Simulation summary

With CAM-B3LYP, we obtain for Ca<sub>2</sub>LiAsO (space group P4/mmm, no. 123) (on the lattice of LiCa2PO) a calculated smallest direct gap of 3.672 eV. Calculations on Al4PAs2Sb (space group P-4m2) (on the lattice of Ga4PAs2Sb) with HSE06 hybrid DFT yield a calculated smallest direct gap of 1.653 eV. With QSGW, we obtain for ZnSiN<sub>2</sub> (space group R3m, no. 160) (at 9 GPa) a calculated smallest direct gap of 3.220 eV. In experiments on MoSe2 (2H, P63/mmc), the smallest direct gap is 1.69 eV (single crystal, 77 K, A exciton series limit, E perpendicular to c, exciton absorption series). Calculations on MoSe2 (space group P-6m2) with revPBE0 yield a calculated smallest direct gap of 2.674 eV. With DFT (PBEsol), we obtain for Ca<sub>3</sub>AsClBr<sub>2</sub> (space group P4/mmm, no. 123) a calculated smallest direct gap of 1.515 eV. With B1WC, we obtain for MgBe2As2 (space group P-3m1) a calculated smallest direct gap of 3.377 eV. With r2SCAN+D3(BJ), we obtain for LiBaSb (space group P4/nmm) a calculated smallest direct gap of 0.565 eV. Experimentally, Sn3PO4F3 (R3) has a band gap of 4.31 eV (powder, 295 K, diffuse reflectance). Calculations on Sn<sub>3</sub>PO<sub>4</sub>F<sub>3</sub> (space group R3, no. 146) with DSH yield a calculated smallest direct gap of 5.929 eV. Calculations on TlSr<sub>2</sub>NaCl<sub>6</sub> (space group R3, no. 146) with DD-r2SCANH yield a calculated smallest direct gap of 7.084 eV. Calculations on CdAl4As4Te (space group R3m) with DFT (PBEsol) yield a calculated smallest direct gap of 0.728 eV. Calculations on InScSe<sub>2</sub> (space group P6<sub>3</sub>/mmc, no. 194) (on the lattice of ScInS2) with HSE06 hybrid DFT (remark: doubtful) yield a calculated smallest direct gap of 1.335 eV. With SCAN0, we obtain for InSc<sub>2</sub>YN<sub>4</sub> (space group Pmm2, no. 25) a calculated smallest direct gap of 2.845 eV. Calculations on Ga<sub>4</sub>AsPSb<sub>2</sub> (space group I-4, no. 82) (+1.5% uniaxial strain along [100]) with B3LYP yield a calculated smallest direct gap of 0.880 eV, an energy relative to the unstrained cell of 1.411 meV/atom and a uniaxial stress, positive in tension of 1.157 GPa. Experiment gives TiO2 (anatase, I41/amd) a smallest direct gap of 3.98 eV (experiment quoted from earlier work). Calculations on TiO<sub>2</sub> (space group Pmmn, no. 59) with RS-DDH yield a calculated smallest direct gap of 4.948 eV. Calculations on Sn<sub>2</sub>ZnBeN<sub>4</sub> (space group I-4, no. 82) with M06-SX yield a calculated smallest direct gap of 2.067 eV. With HSE06 hybrid DFT, we obtain for Ba2SrTi3O9 (space group P3m1) a calculated smallest direct gap of 3.931 eV. Calculations on AlInAg<sub>2</sub>Te<sub>2</sub>Se<sub>2</sub> (space group P1, no. 1) with r2SCAN50 yield a calculated smallest direct gap of 3.955 eV. Calculations on NbLi<sub>3</sub>O<sub>4</sub> (space group C2/m, no. 12) with HSE06 hybrid DFT yield a calculated smallest direct gap of 4.103 eV. Calculations on WKCsO<sub>2</sub>F<sub>4</sub> (space group Cm, no. 8) with DFT (PBEsol) yield a calculated smallest direct gap of 2.867 eV. Calculations on inverse spinel Mg2SnO4 (space group Imma) with BLYP yield a calculated smallest direct gap of 2.938 eV. In experiments on unstrained TiZnO3 (R-3), the band gap is 3.06 eV. With HSE06 hybrid DFT, we obtain for ilmenite-type TiZnO<sub>3</sub> (space group R-3, no. 148) (+2.4% biaxial strain in the (0001) plane) a calculated smallest direct gap of 4.737 eV. In the lab, In0.5Ga0.5N (alloy, wurtzite, P63mc) shows a band gap of 1.75 eV (film, 295 K, optical absorption). Calculations on InGaN2 (space group P-4m2) (-1% biaxial strain in the (100) plane) with HSE06 hybrid DFT yield a calculated smallest direct gap of 1.407 eV. Calculations on SnPb<sub>4</sub>S<sub>5</sub> (space group I4/mmm, no. 139) with HSE06 hybrid DFT yield a calculated smallest direct gap of 0.454 eV. Calculations on AlBN<sub>2</sub> (space group P-4m2, no. 115) (at 7.5 GPa) with LAK yield a calculated smallest direct gap of 4.064 eV. With DFT (PBEsol), we obtain for Ra<sub>2</sub>NaO<sub>6</sub>Br (space group Fm-3m, no. 225) (-1% biaxial strain in the (001) plane) a calculated smallest direct gap of 0.767 eV. With HSE06 hybrid DFT, we obtain for TaTlBa<sub>2</sub>O<sub>6</sub> (space group Fm-3m, no. 225) (+1.6% uniaxial strain along [001]) a calculated smallest direct gap of 4.226 eV, an energy relative to the unstrained cell of 1.899 meV/atom and a uniaxial stress, positive in tension of 2.513 GPa. Calculations on YScGaN3 (space group P3m1) (+1% uniaxial strain along [1-100]) with ωB97X yield a calculated smallest direct gap of 7.616 eV. Calculations on TaLa<sub>2</sub>LiS<sub>4</sub>O<sub>2</sub> (space group P1, no. 1) with DD-r2SCANH yield a calculated smallest direct gap of 3.037 eV. With CAM-B3LYP, we obtain for LuNaS<sub>2</sub> (space group R-3m, no. 166) a calculated smallest direct gap of 7.283 eV. Calculations on Mg2Zn4S3Te3 (space group P3m1) (on the lattice of Cd2Zn4S3Te3) with SG4 yield a calculated smallest direct gap of 0.355 eV. Calculations on Zn<sub>2</sub>Si<sub>2</sub>PAs<sub>3</sub> (space group C2, no. 5) with evGW0@r2SCAN yield a calculated smallest direct gap of 1.778 eV. With HSE06 hybrid DFT, we obtain for AlIn<sub>3</sub>P<sub>3</sub>As (space group Cm, no. 8) a calculated smallest direct gap of 1.534 eV.